Task: estimate the DFT (r2SCAN) result for the (0 1 0) surface of ordered NiGe0.5Si0.5 (Pmc2_1, no. 26) (film thickness 5.6 Å).
Answer: work function φ 4.5 eV

Task: estimate the PW91 result for the (11-20) surface of Ga2AlSb3 (P3m1, no. 156) (film thickness 4.4 Å).
Answer: calculated bandgap energy 1.2 eV

Task: estimate the DFT (PBE) result for ordered In0.625Al0.375P0.25Sb0.75 (Pm, no. 6).
Answer: calculated E_gap (HOMO-LUMO) 0.000 eV

Task: estimate the PBEsol+U result for BaFeF4 (Cmc21) (remark: doubtful).
Answer: calculated largest E_g near the Fermi energy 2.346 eV

Task: estimate the DFT (PBE) result for a neutral Au vacancy in YAuPb (F-43m) (24-atom cell).
Answer: DOS near E_F (about ±0.4 eV) 0.232 states/eV per atom

Task: estimate the DFT (PBEsol) result for neutral antisite aluminum on the tantalum sublattice (Al_Ta) in TiTaAl6 (P4/mmm, no. 123) (32 atoms per supercell).
Answer: DOS near E_F (about ±0.4 eV) 0.326 states/eV per atom

Q: What does DFT (r2SCAN) give for the (11-20) surface of TiNbC2 (R-3m, no. 166) (film thickness 6.2 Å)?
A: The DOS near E_F (about ±0.2 eV) is 0.566 states/eV per atom.

Task: estimate the rigid-ion Morse (force field) result for the (001) surface of monoclinic ZrO2 (P21/c) (5.3 Å film).
Answer: surface energy γ 2.2 J/m^2
As measured, ZrO2 (monoclinic, P21/c) has a mean surface energy of 2.9 J/m² (surface enthalpy, hydrated surface, averaged over facets, calorimetry on nanoparticles).

Q: What does PET-OMAD-S+D3(BJ) (machine-learned potential) give for ordered In0.5Ga0.5S0.75Te0.25 (Cm, no. 8) (remark: without LO-TO splitting)?
A: The highest Γ-point phonon frequency is 347 cm^-1.

Task: estimate the PET-MAD-S 1.6 (machine-learned potential) result for the (010) surface of In2GaAsP2 (Cc) (12.3 Å film).
Answer: surface energy γ 0.7 J/m^2

Q: What does PBE+D3(BJ) give for bismuth incorporated on the selenium sublattice (Bi_Se) (site 2 of 2) in WSSe (P-6m2, no. 187) (1-in-16 replacement) (remark: doubtful: the moment doesn't fit the electron count, so bands are partly filled on this k-mesh)?
A: The total spin magnetic moment of the cell is 0.750 μ_B and the largest single-site spin moment (m_max) is 0.085 μ_B.

Q: What does PBE0@PBE give for the (1 0 0) surface of ordered InSe0.5S0.5 (Pmn2_1, no. 31) (film thickness 8.2 Å)?
A: The VBM depth below vacuum is 6.7 eV.

Task: estimate the HSE06@PBE result for the (0 1 0) surface of ordered In0.4Ga0.4Al0.2As (Cm, no. 8) (film thickness 6.1 Å).
Answer: calculated bandgap energy 0.8 eV

Q: What does DFT (PBE) give for nickel incorporated on the palladium sublattice (Ni_Pd) (13-fold site) in IrCoPd2As2 (Pmn2_1, no. 31) (with 25% nickel)?
A: The cell parameter a is 3.766 Å, the lattice parameter b is 6.532 Å, the c is 7.078 Å, the mean dopant–neighbour distance over the 13 closest atoms is 2.835 Å and the volumetric strain based on volume per atom is -2.297 %.

Q: What does DFT (LDA) give for the (1 0 0) surface of ordered In0.5Ga0.5P (Pmn2_1, no. 31) (film thickness 4.0 Å)?
A: The CBM depth below vacuum is 3.8 eV.

Task: estimate the DFT (PBE) result for the (1 0 0) surface of hafnium germanate (I-4m2, no. 119) (film thickness 5.8 Å).
Answer: surface energy γ 0.7 J/m^2

Q: What does PET-OMat-S (machine-learned potential) give for tetragonal strontium titanium oxide (I4/mcm, no. 140)?
A: The average volume per atom is 12 Å³ per atom.
Measurements on it find a volume of 11.84 Å³/atom (diffraction).

Q: What does MACE-MPA-0 (machine-learned potential) give for W substituting for Nb in SbNbS4 (P-6m2) (1 in 4) (remark: doubtful: it includes the strain energy of another functional's geometry)?
A: The ΔE_sub is 0.9 eV.

Task: estimate the r²SCAN+D3(BJ) result for an ultrathin sheet of ordered InTe0.5Se0.25S0.25 (Cm, no. 8) (1-layer slab) (remark: doubtful).
Answer: VBM depth below vacuum 5.5 eV

Q: What does DFT (r2SCAN) give for RbAuCl3 (C2/m)?
A: The electron effective mass is 0.35 m_0.

Task: estimate the DFT (LDA) result for A15 triniobium germanide (Pm-3n, no. 223) (remark: doubtful).
Answer: DOS near E_F (about ±0.4 eV) 1.021 states/eV per atom

Q: What does DFT (PBE) give for neutral antisite niobium on the tin sublattice (Nb_Sn) in A15 niobium stannide (Pm-3n, no. 223) (32-atom supercell, Sn-rich conditions) (remark: doubtful: it includes the strain energy of another functional's geometry)?
A: The ΔE_f is 0.3 eV.

Task: estimate the DFT (PBE) result for the (1 0 0) surface of Nb3V (Pmma, no. 51) (film thickness 6.4 Å).
Answer: work function φ 3.9 eV

Task: estimate the r²SCAN+rVV10 result for a sheet of VS2 (P-3m1) (3 layers).
Answer: work function φ 5.7 eV